Simulation summary

Pb2SeTe in Pmm2 by r2SCAN meta-GGA → formation energy -0.6 eV/atom
orthorhombic AlWO4 in Cmmm by rSCAN → volume 10 Å³/atom; vs experimental value: AlWO4 (C2/m): volume = 9.78 Å³/atom (diffraction)
tetragonal AlAgLaSi2 in I4mm by DFT (PBEsol) (remark: without LO-TO splitting) → highest zone-center phonon frequency 341 cm-1
tetragonal Zn2PdZr3 in P4mm by r2SCAN meta-GGA → formation energy -0.4 eV/atom
Ti3Ru in Cmcm by DFT (PBEsol) → bulk modulus 160 GPa
tetragonal HgW8 in I4/mmm by r2SCAN+SOC → formation energy 0.3 eV/atom
trigonal ZnCoBa2O2Se2 in P3m1 by SevenNet-0 (machine-learned potential) (remark: not the ground state) → elastic constant C44 20.20 GPa, Poisson's ratio (Hill average) 0.336, longitudinal speed of sound in a polycrystal 3.651 km/s, transverse speed of sound in a polycrystal 1.812 km/s, elastic Debye temperature 209.3 K
rhombohedral Al2GaIn2As5 in R3m by PET-MAD-S 1.6 (machine-learned potential) → volume 25 Å³/atom
orthorhombic Sn2Pb2SSe3 in Pmm2, -1.5% [010] uniaxial strain by r2SCAN+SOC → energy relative to the unstrained cell 2.497 meV/atom, uniaxial stress, positive in tension -1.984 GPa
trigonal W7Mo2 in P-3m1 by HSEsol → density of states within about 0.2 eV of the Fermi level 0.305 states/eV per atom
monoclinic Fe3YLa2Si6 in C2/m by r2SCAN meta-GGA → lattice constant a 6.779 Å, lattice constant b 11.73 Å, lattice constant c 5.742 Å, density 5.558 g/cm³, mean distance to the nearest neighbour 2.505 Å, β of the conventional cell 113.1 °
monoclinic Sc2YLa3Se3S3 in Cm, same cell size and shape as La3YLu2Se3S3 by r2SCAN meta-GGA → lowest optical phonon at the zone centre (negative if imaginary) 82.38 cm⁻¹
rhombohedral Al3Zn2 in R-3m by r2SCAN meta-GGA (remark: doubtful: two programs disagree under PBEsol) → lattice constant c 34.03 Å
hexagonal BaAs in P-6m2 by DFT-LDA → shear modulus (Hill average) 17.39 GPa, Young's modulus (Hill average) 45.35 GPa, elastic constant C11 71.36 GPa, elastic constant C12 44.69 GPa, elastic constant C13 17.59 GPa, elastic constant C33 56.05 GPa
Na2SrO2 in P-3m1 by HSE06 hybrid DFT → theoretical smallest direct gap 4.229 eV
WC-type NbN, +1.2% shear deformation between [11-20] and [0001] by r2SCAN meta-GGA (remark: without LO-TO splitting) → highest zone-center phonon frequency 543 cm-1
tetragonal BiMgK in P4/nmm by SCAN → volume 34 Å³/atom
hexagonal TaVCN in P-6m2 by r2SCAN meta-GGA → formation energy -0.8 eV/atom
tetragonal ordered InAs0.8Sb0.2 in I-4m2, +2.4% [001] uniaxial strain by DFT (PBEsol) → volume 30 Å³/atom
tetragonal WIrO5 in I4mm by OFR2 → density of states within about 0.2 eV of the Fermi level 0.453 states/eV per atom, spin polarisation near the Fermi level -46.92 %, largest spin moment on one atom 1.263 μB
orthorhombic Al3CoRu2 in Cmmm by HISS → theoretical band gap 0.0 eV
trigonal InNi2PdSb in P3m1 by AM05 (remark: without LO-TO splitting) → highest zone-center phonon frequency 277 cm-1
Ti2NbNi in P4/mmm by HISS (remark: doubtful: it relaxed to a cell whose proportions differ from the given one's by over 8%; without LO-TO splitting) → highest zone-center phonon frequency 305 cm-1
cubic Sr3PBr3 in Pm-3m by PBEsol+D3(BJ)-ATM → hole mass (harmonic mean over directions) 0.358 m_e, shear modulus (Hill average) 22.67 GPa, Young's modulus (Hill average) 56.62 GPa, elastic constant C11 96.56 GPa, elastic constant C12 8.07 GPa